First-principles data

Compound  Space group  System  Functional  Result  experimental value
Mn5Ni8Sn3  R-3m  -  PBE  volume per atom 13.5 Å³/atom  -
WAs<sub>2</sub>  I4/mmm  -  PBE+D3(BJ)  density of states N(E) averaged over approximately E<sub>F</sub> ± 0.2 eV 0.613 states/eV per atom  -
GeSe<sub>2</sub>  -  two-dimensional structure, strained +0.8% along both in-plane axes  PET-MAD-S 1.6 (machine-learned potential)  strain-induced change in total energy 1.454 meV per atom; mean in-plane stress (σ<sub>xx</sub> + σ<sub>yy</sub>)/2 (negative in compression) 0.763 N/m  -
30R-ZnS  R3m  started as R3m (form 1)  Stillinger-Weber (force field)  volume per atom 19.7 Å³/atom  ZnS (4-layer polytype, P63mc): volume = 19.81 Å³/atom (diffraction)
GeSi<sub>2</sub>  Imm2  -  PBE0@PBE  calculated direct band gap 2.281 eV  -
Cr2O3  R-3c  -  PBE+U  max. atomic spin moment m<sub>s</sub> 2.810 μ_B  ordered moment = 2.76 μB (for Cr, extrapolated to 0 K)
ordered HfS<sub>1.25</sub>Te<sub>0.25</sub>Se<sub>0.5</sub>  Cm  -  PET-MAD-S 1.6 (machine-learned potential)  lowest optical phonon frequency at Γ (imaginary shown as negative) 54.07 cm⁻¹  -
Pb<sub>4</sub>CGe<sub>3</sub>  Amm2  -  PBE  density of states N(E) averaged over approximately E<sub>F</sub> ± 0.2 eV 0.279 states/eV per atom  -
ordered Ba<sub>0.5</sub>Sr<sub>0.5</sub>HfO<sub>3</sub>  P4/mmm  +1.5% [110]/[001] shear strain  PBE  calculated electronic band gap 3.59 eV  -
Ca2Zn3Si  R-3m  -  PBE  calculated electronic band gap 0.00 eV  -
Zr<sub>3</sub>N  R-3c  biaxially strained by -0.75% in the (0001) plane  PET-OMAD-S (machine-learned potential)  strain-induced change in total energy 1.420 meV per atom; average in-plane normal stress (+ tensile, − compressive) -1.745 GPa  -
ordered Al<sub>1.5</sub>Ga<sub>0.5</sub>O<sub>3</sub>  R3  -  PET-OMAD-S (machine-learned potential)  volume per atom 8.8 Å³/atom  -
PtCoSi  P3m1  -  MACE-MPA-0 (machine-learned potential)  volume per atom 13.5 Å³/atom  -
ordered Sc<sub>0.5</sub>In<sub>0.5</sub>N  C2/m  +2% equibiaxial strain in (001), other strain components zero  PBEsol  calculated direct band gap 1.862 eV  -
IrRhPd<sub>2</sub>  C2/m  ε_[001] = -3%, uniaxial  PBEsol  density of states N(E) averaged over approximately E<sub>F</sub> ± 0.2 eV 1.447 states/eV per atom; Fermi-surface average of v<sub>F</sub> 3.422 10⁵ m/s; strain-induced change in total energy 13.47 meV per atom; uniaxial tensile stress (negative in compression) -10.27 GPa  -
Sr<sub>2</sub>HfPbO<sub>6</sub>  P4/mmm  -  SevenNet-0 (machine-learned potential)  lowest optical phonon frequency at Γ (imaginary shown as negative) -172.9 cm⁻¹  -
AlSb  -  -  PBE+SOC  calculated direct band gap 1.275 eV  smallest direct gap = 2.22 eV (300 K)
perovskite CsCaCl<sub>3</sub>  -  biaxially strained by +1.5% in the (110) plane  r²SCAN+rVV10  volume per atom 31.5 Å³/atom  -
Li<sub>4</sub>Au<sub>3</sub>Cu<sub>3</sub>Ge<sub>2</sub>  Cm  biaxially strained by +3.6% in the (010) plane  PET-MAD-S 1.6 (machine-learned potential)  volume per atom 17.0 Å³/atom  -
CoNi<sub>3</sub>Si<sub>4</sub>  R3  biaxially strained by -0.5% in the (0001) plane  MACE-MPA-0 (machine-learned potential)  strain-induced change in total energy 0.547 meV per atom; average in-plane normal stress (+ tensile, − compressive) -1.600 GPa  -
NaNO<sub>2</sub>  Imm2  ε_[001] = -0.8%, uniaxial  MACE-MPA-0+D3(BJ) (machine-learned potential)  volume per atom 13.3 Å³/atom  unstrained NaNO2 (Imm2): volume = 13.92 Å³/atom (diffraction)
HfSc<sub>3</sub>N<sub>4</sub>  Pm-3m  -  WC  density of states N(E) averaged over approximately E<sub>F</sub> ± 0.2 eV 0.149 states/eV per atom  -
Te-I  -  biaxially strained by -1.5% in the (0001) plane  PET-OMat-S+D3(BJ) (machine-learned potential)  strain-induced change in total energy 0.339 meV per atom; average in-plane normal stress (+ tensile, − compressive) -0.118 GPa  -
perovskite KZnF<sub>3</sub>  -  ε_[001] = -1.5%, uniaxial  HSE06@PBE  calculated electronic band gap 6.29 eV  -